Calculated properties

| Crystal | Space group | System | Method | Remark | Result | experiment |
|---|---|---|---|---|---|---|
| tetragonal copper tetraiodomercurate | - | - | GGA-PBEsol | - | calculated band gap E<sub>g</sub> 0.60 eV | Cu2HgI4 (I-42m): band gap 1.96 eV (film, optical measurement) |
| Pt1 Ru1 Zn1 Zr1 | No. 216 | - | PBEsol+SOC | - | calculated band gap E<sub>g</sub> 0.00 eV | - |
| SrMg5P4 | P-3m1 | - | HSE | - | calculated direct gap E<sub>g</sub>,dir 2.660 eV | - |
| C1 N2 Nb1 Zr2 | No. 44 | - | r2SCAN+rVV10 | - | electronic DOS in a window of about ±0.2 eV centered on the Fermi energy 0.315 states/eV per atom | - |
| C1 Hf2 Mg1 | No. 194 | - | GGA-PBEsol | without LO-TO splitting | ω<sub>max</sub>(Γ) 607 1/cm | - |
| GaAlNP | P3m1 | on the lattice of GaAlNAs | r²SCAN | - | mean nearest-neighbor separation 2.079 Å; P-site bond length averaged over the 4 nearest neighbours 2.319 Å | - |
| B2 Bi2 Ca1 S8 Sr1 | No. 8 | - | r²SCAN | doubtful | m<sub>e</sub>* 0.45 mₑ | - |
| B2 Ti1 W1 | No. 38 | - | GGA-PBEsol | - | electron-phonon coupling strength λ 0.184; mean free path of electrons at 300 K 17.97 nm | - |